{"compound": "Nb3WTa2", "space_group": "Amm2", "method": "PET-MAD-S 1.6 (machine-learned potential)", "remark": "without LO-TO splitting", "highest zone-center phonon frequency [cm⁻¹]": 186}
{"compound": "c-Zr3N4", "space_group": "I-43d", "system": "-1% biaxial strain in the (001) plane", "method": "PET-OMat-S (machine-learned potential)", "remark": "without LO-TO splitting", "highest zone-center phonon frequency [cm⁻¹]": 642}
{"compound": "WP2", "space_group": "C2/m", "measured": "WP2 (orthorhombic Cmc2_1, Cmc21): Debye temperature 564 K (single crystal, calorimetric, heat capacity)", "method": "PET-OMAD-S (machine-learned potential)", "shear modulus (Hill average) [GPa]": 105.2, "Young's modulus (Hill average) [GPa]": 266.0, "Poisson's ratio (Hill average)": 0.264, "longitudinal speed of sound in a polycrystal [km/s]": 5.908, "transverse speed of sound in a polycrystal [km/s]": 3.347, "elastic Debye temperature [K]": 454.6}
{"compound": "ordered In0.4Al0.6N", "space_group": "R-3m", "system": "uniaxial [11-20] strain of +2%, laterally clamped", "method": "DFT (PBEsol)", "energy relative to the unstrained cell [meV/atom]": 5.038, "uniaxial stress, positive in tension [GPa]": 8.142}
{"compound": "PtHf3S3Se5", "space_group": "P3m1", "method": "r2SCAN+rVV10", "formation energy [eV per atom]": -1.35}
{"compound": "YV2Ga2", "space_group": "I4/mmm", "system": "at 20 GPa", "method": "HSE06 hybrid DFT", "density of states within about 0.2 eV of the Fermi level [states/eV per atom]": 0.616}
{"compound": "Y3LaC8", "space_group": "Immm", "method": "r2SCAN meta-GGA", "mean distance from La to its 10 nearest neighbours [Å]": 2.720}
{"compound": "BiSbIn2O6", "space_group": "Pmn2_1", "method": "optB88-vdW", "volume [Å³ per atom]": 14.3}
{"compound": "RuOsP4", "space_group": "P2/m", "method": "PET-MAD-S 1.6 (machine-learned potential)", "volume [Å³ per atom]": 14.7}
{"compound": "MoNi2", "space_group": "Fd-3m", "system": "on the lattice of NbNi2", "method": "DFT-LDA", "net magnetic moment [μB per atom]": 0.00}
{"compound": "La2AsTe", "space_group": "R-3m", "method": "PET-OMat-S (machine-learned potential)", "shear modulus (Hill average) [GPa]": 30.60, "Young's modulus (Hill average) [GPa]": 78.21, "elastic constant C11 [GPa]": 98.56, "elastic constant C12 [GPa]": 31.64, "elastic constant C13 [GPa]": 46.15, "elastic constant C33 [GPa]": 83.09}
{"compound": "MoOBr2I2", "space_group": "C2/m", "system": "under biaxial strain of +0.75% in the (001) plane", "method": "DFT-LDA", "density of states within about 0.2 eV of the Fermi level [states/eV per atom]": 0.257, "energy relative to the unstrained cell [meV/atom]": 1.366, "mean in-plane stress, positive in tension [GPa]": 1.151}
{"compound": "NbAlO4", "space_group": "F-43m", "system": "in the GaNbO4 lattice", "method": "HSE06+BSE", "binding energy of the lowest direct exciton [eV]": 2.970, "energy of the lowest bright exciton [eV]": 3.975, "refractive index at 589 nm with excitons": 1.656}
{"compound": "B5N4As", "space_group": "I-4", "method": "GFN1-xTB (tight binding)", "bulk modulus [GPa]": 297}
{"compound": "InB4N5", "space_group": "Imm2", "method": "DFT (PBEsol)", "remark": "without LO-TO splitting", "highest zone-center phonon frequency [cm⁻¹]": 1114}
{"compound": "InYNa2I6", "space_group": "R3", "method": "DFT-LDA", "formation energy [eV per atom]": -1.57}
{"compound": "ordered KInSi0.5Ge1.5O6", "space_group": "P1", "method": "DFT (PBEsol)", "volume [Å³ per atom]": 13.2}
{"compound": "SnHfS2Se2", "space_group": "Cm", "method": "rVV10", "remark": "doubtful: it relaxed to a cell whose proportions differ from the given one's by over 8%", "volume [Å³ per atom]": 25.3}
{"compound": "HgZn3Se4", "space_group": "P3m1", "system": "on the lattice of HgZn3S4", "method": "HSE06 hybrid DFT", "calculated smallest direct gap [eV]": 1.656}
{"compound": "Ti4AuSiN2", "space_group": "P-6m2", "method": "PET-OMat-S (machine-learned potential)", "bulk modulus [GPa]": 170}
{"compound": "InPdCuY", "space_group": "F-43m", "method": "DFT (PBEsol)", "density of states within about 0.2 eV of the Fermi level [states/eV per atom]": 0.580, "mean Fermi velocity [10⁵ m/s]": 5.537, "shear modulus (Hill average) [GPa]": 28.78, "Young's modulus (Hill average) [GPa]": 79.22, "elastic constant C11 [GPa]": 140.6, "elastic constant C12 [GPa]": 90.06}
{"compound": "Pb5SSeTe3", "space_group": "R3m", "method": "r2SCANh", "calculated band gap [eV]": 1.31}
{"compound": "CuS", "space_group": "P4_2/mmc", "measured": "CuS (P63/mmc): volume 17.01 Å³/atom (diffraction)", "method": "MS1", "volume [Å³ per atom]": 18.0}
{"compound": "Fe2GaB2", "space_group": "Cmmm", "method": "MACE-MPA-0 (machine-learned potential)", "remark": "without LO-TO splitting", "highest zone-center phonon frequency [cm⁻¹]": 885}